Calculated properties

With GAM, we obtain for AlGa5InSb7 (R3m) an average volume per atom of 32.4 Å³ per atom. Calculations on Ti3FeRh2 (P4/mmm) with GGA-PBEsol yield an average volume per atom of 13.8 Å³ per atom. With HSE06 hybrid DFT, we obtain for AlGa2N3Zr6 (C2/m) an average volume per atom of 16.1 Å³ per atom. With r2SCAN+rVV10, we obtain for BiO6SbSr2 (R-3) an average volume per atom of 14.7 Å³ per atom. Calculations on MgO6Sc2Sn (R3) (under 12 GPa pressure) with MACE-MPA-0 (machine-learned potential) yield an average volume per atom of 11.1 Å³ per atom. With r2SCAN meta-GGA, we obtain for RbSbZn (P6_3/mmc) an average volume per atom of 33.7 Å³ per atom. With DFT-LDA, we obtain for Zn2STe (P-4m2) an average volume per atom of 22.7 Å³ per atom. With SCAN, we obtain for BaGePtSr (R3m) an average volume per atom of 35.5 Å³ per atom. With HSE12s, we obtain for AuSi2SrZn (I-4m2) an average volume per atom of 19.4 Å³ per atom. Calculations on CuAl2-type NiTa2 with GGA-PBEsol yield an average volume per atom of 15.2 Å³ per atom. When it is measured, the volume is 15.69 Å³/atom (diffraction). With GGA-PBEsol, we obtain for AgNb5 (Cmmm) (under uniaxial strain of -1.5% in the [100] direction) an average volume per atom of 17.3 Å³ per atom. With r2SCAN meta-GGA, we obtain for ordered MgS0.5Se0.25Te0.25 (Cm) an average volume per atom of 20.5 Å³ per atom. Calculations on A15 tungsten (under uniaxial strain of +1% in the [110] direction) with MACE-MPA-0 (machine-learned potential) yield an average volume per atom of 16.2 Å³ per atom. When unstrained W (Pm-3n) is measured, the volume is 16.42 Å³/atom (diffraction). With r2SCAN+rVV10, we obtain for CGeSi3 (R3m) an average volume per atom of 16.4 Å³ per atom. With HSE06 hybrid DFT, we obtain for Al2Fe5 (R-3m) (remark: doubtful) an average volume per atom of 12.8 Å³ per atom. Calculations on AgAu3Sn (Cm) with r2SCAN meta-GGA yield an average volume per atom of 18.6 Å³ per atom.